Calculated properties

Q: What does BLYP give for LaO3Sc (R-3c, #167) (remark: doubtful: it includes the strain energy of another functional's geometry)?
A: The ΔH_f is -3.6 eV per atom.

Q: What does GGA-PBE give for a nanosheet of 2H-S2W (P63/mmc, #194) (3 layers)?
A: The ionisation energy is 5.2 eV.
Experimentally, S2W (R3m) has an ionisation energy of 5.74 eV (film, 1 layer).

Q: What does GGA-PBEsol give for a neutral H interstitial in BaO3Ti (Pm, #6) (30-atom cell)?
A: The calculated energy of the lowest unoccupied state relative to the highest occupied state is 0.000 eV.

Q: What does GGA-PBEsol give for the (110) surface plane of AlCoNiTi (P4mm, #99) (8.4 Å film)?
A: The calculated band-gap energy is 0.0 eV.

Task: estimate the r2SCAN+rVV10 result for As substituting for Se (site 3 of 3) in HfTiSSe3 (P3m1) (1 in 12).
Answer: average DOS within approximately ±0.4 eV of the Fermi level 0.177 states/eV per atom

Q: What does r2SCAN+rVV10 give for rock-salt TiC (Fm-3m)?
A: The average DOS within approximately ±0.2 eV of the Fermi level is 0.128 states/eV per atom.

Task: estimate the DFT-LDA result for the neutral Hf vacancy in AlC4Hf2Ti (Pmmm, #47) (32-atom cell).
Answer: average outward relaxation of the first-neighbor shell around the defect 0.060 Å and max. displacement of host atoms 0.075 Å

Q: What does DFT-LDA give for Bi2O4RbTl (C2, #5) (remark: doubtful: it relaxed to a cell whose proportions differ from the given one's by over 8%)?
A: The average volume per atom is 20 Å3/atom.

Task: estimate the GGA-PBE result for a neutral Ge-on-Au antisite in AuGeSc (P63mc, #186) (36-atom cell).
Answer: average DOS within approximately ±0.4 eV of the Fermi level 0.356 states/eV per atom

Q: What does GGA-PBEsol give for the (110) surface plane of Co3La2 (Cmce, #64) (4.3 Å film)?
A: The surface energy per unit area is 1.0 J m⁻².

Task: estimate the PBE+D3(BJ) result for ordered In0.75Ga0.25Se0.5S0.5 (P3m1, #156).
Answer: elastic stiffness c13 11.74 GPa, elastic stiffness c33 36.23 GPa and elastic stiffness c44 8.98 GPa

Task: estimate the r²SCAN result for the (10-11) surface plane of alpha-Bi (7.6 Å film) (remark: doubtful: it includes the strain energy of another functional's geometry).
Answer: surface energy per unit area 0.3 J m⁻²
When Bi (phase not stated) is measured, the mean surface energy is 0.55 J/m² (523 K, approximate value).